Simulation summary

When Co$_{5}$Al [P$\bar{6}$2m] is calculated with EAM (force field), the volume per atom is 10.8 Å³ per atom.
When SrCuSeF [P4/nmm] (-0.75% isotropic strain within the (001) plane) is calculated with GGA-PBEsol, the volume per atom is 17.6 Å³ per atom. Measurements on unstrained SrCuSeF (P4/nmm) find a volume of 18.25 Å³/atom (diffraction).
When copper aluminum sulfide (CuAlS$_{2}$) [Fdd2] is calculated with CHGNet 0.3.0+D3(BJ) (machine-learned potential), the volume per atom is 17.9 Å³ per atom. Experimentally, CuAlS2 (I-42d) has a volume of 18.38 Å³/atom (diffraction).
We ran PET-OMat-S (machine-learned potential) on alpha-Ta2C [P-3m1] (+1.5% biaxial strain in the (11-20) plane) and found that its volume per atom is 14.2 Å³ per atom. Experiment gives unstrained Ta2C (P-3m1) a volume of 13.77 Å³/atom (293 K, diffraction).
We ran r2SCAN meta-GGA on Co$_{2}$AuSn$_{4}$ [R$\bar{3}$m] (under an applied pressure of 5 GPa) and found that its volume per atom is 18.6 Å³ per atom.
When MnAuIn [I4mm] is calculated with GGA-PBEsol, the volume per atom is 17.3 Å³ per atom.
When La$_{3}$Zr$_{3}$Pd$_{8}$ [R3] is calculated with GGA-PBEsol, the volume per atom is 20.0 Å³ per atom.
When MgScHf [I4mm] is calculated with GGA-PBEsol, the volume per atom is 22.2 Å³ per atom.
We ran PET-OMat-S (machine-learned potential) on Pb2CaNAs [P4/mmm] and found that its volume per atom is 24.2 Å³ per atom.
We ran GGA-PBEsol on BaY$_{2}$S$_{2}$ [I4/mmm] and found that its volume per atom is 27.8 Å³ per atom.
When Sc$_{4}$RhNi$_{2}$Zn [R$\bar{3}$m] is calculated with r2SCAN meta-GGA, the volume per atom is 16.6 Å³ per atom.
When YGa$_{3}$Al$_{2}$N$_{6}$ [C222] is calculated with PET-OMAD-S (machine-learned potential), the volume per atom is 12.0 Å³ per atom.
We ran GGA-PBEsol on AgCuCoSn [Pmmm] and found that its volume per atom is 14.5 Å³ per atom.
We ran HSE06 hybrid DFT on Zn$_{2}$Si [Fm$\bar{3}$m] and found that its volume per atom is 17.1 Å³ per atom.
When AgBa$_{2}$Fe$_{2}$N$_{3}$ [Cc] is calculated with r2SCAN meta-GGA, the volume per atom is 17.9 Å³ per atom.
When zirconium tin carbide MAX phase is calculated with r²SCAN+SOC, the volume per atom is 18.1 Å³ per atom.
When In3Al2P3As2 [R3m] (-2.4% biaxial strain in the (0001) plane) is calculated with PET-OMat-S+D3(BJ) (machine-learned potential), the volume per atom is 23.6 Å³ per atom.
When Ni$_{2}$PdSn [Ama2] (under an applied pressure of 4 GPa) is calculated with r2SCAN meta-GGA, the volume per atom is 13.5 Å³ per atom.
We ran HSE06 hybrid DFT on cadmium cyanamide (CdCN$_{2}$) [R$\bar{3}$m] (-1.6% isotropic strain within the (0001) plane) and found that its volume per atom is 13.1 Å³ per atom. Measurements on unstrained CdCN2 (R-3m) find a volume of 13.10 Å³/atom (diffraction).
When B$_{2}$CO [I$\bar{4}$2d] is calculated with r2SCAN meta-GGA, the volume per atom is 6.4 Å³ per atom.
When sulphur (S) [Pnnm] is calculated with rev-vdW-DF2, the volume per atom is 25.3 Å³ per atom. In experiments on it, the volume is 26.05 Å³/atom (diffraction).
We ran vdW-DF3-opt2 on cyclohexaselenium (selenium) (under an applied pressure of 1.5 GPa) and found that its volume per atom is 24.2 Å³ per atom. Measurements on Se (R-3) at ambient pressure find a volume of 27.51 Å³/atom (diffraction).
We ran GGA-PBEsol on DyCuPb [P4/nmm] and found that its volume per atom is 24.7 Å³ per atom.
When Ag$_{9}$InSn$_{2}$ [P$\bar{6}$m2] is calculated with PET-OMat-S (machine-learned potential), the volume per atom is 19.8 Å³ per atom.
We ran SevenNet-0 (machine-learned potential) on InSeO3Cl [P21/m] and found that its volume per atom is 18.7 Å³ per atom.
When YBiC$_{3}$N$_{6}$ [Cm] is calculated with GGA-PBEsol, the volume per atom is 13.1 Å³ per atom.
When TaCoSi [R$\bar{3}$m] is calculated with HISS+SOC, the volume per atom is 14.8 Å³ per atom.
When Ru3Ni2Co2 [R-3m] is calculated with MACE-MPA-0 (machine-learned potential), the volume per atom is 12.4 Å³ per atom.
When Y$_{4}$P$_{3}$ [R$\bar{3}$m] (under an applied pressure of 4 GPa) is calculated with GGA-PBEsol, the volume per atom is 22.9 Å³ per atom.
When Ag$_{2}$SiTe$_{3}$ [Imm2] (-0.75% uniaxial deformation along [100]) is calculated with GGA-PBEsol, the volume per atom is 29.4 Å³ per atom.
When Mg$_{2}$TlSbN$_{4}$ [Pmn2$_{1}$] is calculated with GGA-PBEsol, the volume per atom is 14.4 Å³ per atom.
When Y$_{2}$CuGe$_{6}$ [Amm2] is calculated with GGA-PBEsol, the volume per atom is 18.9 Å³ per atom.